Simulation summary

Compound	Space group	Case	Functional	Remark	Result	observed
trigonal MoS3SeTa	No. 156	under biaxial strain of -0.5% in the (0001) plane	optB88-vdW	-	density of states within about 0.2 eV of the Fermi energy 0.437 states/eV per atom	-
monoclinic AlN2Sc	No. 8	+3% [001] uniaxial strain	PW91	doubtful	hole effective mass mh* harmonically averaged over directions 2.629 m_e	-
tetragonal B2GaN4Sc	No. 111	[110] axis strained by +1.6%, remaining dimensions unchanged	GGA-PBE	-	electron band mass 1.02 m_e	-
orthorhombic Ti3Zn	No. 25	under biaxial strain of -0.75% in the (001) plane	GGA-PBEsol	-	d_max from Zn to its first coordination shell 2.878 Å; relative change in the (001) interplanar spacing 0.674 %	-
hexagonal barium monogermanide (BaGe)	No. 194	wurtzite-type initial configuration	LDA	-	cell volume per atom 43.8 Å³/atom	BaGe (Cmcm): volume 32.45 Å³/atom (diffraction)
heazlewoodite (trinickel disulphide)	-	-	GGA-PBE	-	density of states within about 0.2 eV of the Fermi energy 0.424 states/eV per atom; direction-averaged Drude plasma frequency 3.008 eV; basal-plane Drude plasma energy ħω_p 2.966 eV; c-axis Drude plasma frequency 3.089 eV; mean ρ0 × λ over crystal directions 19.21 10⁻¹⁶ Ω m²; bulk resistivity × MFP, basal plane 19.57 10⁻¹⁶ Ω m²	-
tetragonal zirconium orthogermanate (ZrGeO4)	No. 115	-	WC	without LO-TO splitting	highest optical phonon frequency at Γ 704 cm⁻¹	ZrGeO4 (I41/a): highest zone-centre phonon 802 cm⁻¹ (powder, Raman spectroscopy)
CsCl-type AuMg	-	at 8 gigapascals	EAM (force field)	-	cell volume per atom 17.8 Å³/atom	AuMg (Pm-3m) at ambient pressure: volume 17.31 Å³/atom (diffraction)
tetragonal MoO6Re	No. 123	under biaxial strain of +2.4% in the (001) plane	GGA-PBEsol	-	cell volume per atom 14.1 Å³/atom	-
orthorhombic GeMoSi3W	No. 38	+1% [100] uniaxial strain	MACE-MPA-0 (machine-learned potential)	-	cell volume per atom 14.0 Å³/atom	-
hexagonal Mo3S8W	No. 187	-	GGA-PBEsol	-	computed E_gap 0.72 eV	-
trigonal Hf2PtSe4Te2	No. 156	-	r2SCAN+D3(BJ)	-	heat of formation -0.98 eV atom⁻¹	-
rhombohedral strontium titanium trioxide (SrTiO3)	No. 160	at the lattice parameters of BaTiO3	GGA-PBEsol	doubtful	electron band mass 1.13 m_e	SrTiO3 (Pm-3m): electron mass 1.8 mₑ (roughly, a density-of-states mass, at light doping, below 9 K, from the electronic specific heat, on Nb-doped single crystals)
trigonal InN2Sc	No. 156	-	GGA-PBE	doubtful: it includes the strain energy of another functional's geometry	heat of formation -0.77 eV atom⁻¹	-
SnPbSeTe	R3m	-	rVV10	-	cell volume per atom 32.1 Å³/atom	-
monoclinic NbRu2Si2Zr	No. 6	under biaxial strain of +1% in the (010) plane	r²SCAN	-	cell volume per atom 15.4 Å³/atom	-
tetragonal Br2FNa	No. 123	at 1 gigapascals	PBEsol0	-	computed lowest direct band-gap energy E_dir 2.425 eV	-
hexagonal CoNiO6Y2	No. 187	-	GGA-PBEsol	not the ground state	cell volume per atom 11.8 Å³/atom	-
S4TiV	-	sheet	r2SCAN+rVV10	-	E_vac − EF 6.03 eV	-
K4ZnAsP	R3m	-1.5% uniaxial strain along [11-20]	r²SCAN	doubtful	hole effective mass mh* harmonically averaged over directions 2.409 m_e	-
monoclinic HfN4Ti2Zr	No. 8	-1.5% [010] uniaxial strain	PET-MAD-S 1.6 (machine-learned potential)	-	E_strain 2.568 meV/atom; axial stress under uniaxial loading (tensile positive) -4.975 GPa	-
monoclinic Br6CaRb2Sr	No. 14	-	SevenNet-0 (machine-learned potential)	-	B0 16 GPa	-
triclinic AgAlF12Pt2	No. 2	-	HSE	-	computed lowest direct band-gap energy E_dir 2.886 eV	-
rhombohedral Bi2O6PbSn	No. 146	-	GGA-PBEsol	doubtful: it includes the strain energy of another functional's geometry	heat of formation -1.30 eV atom⁻¹	-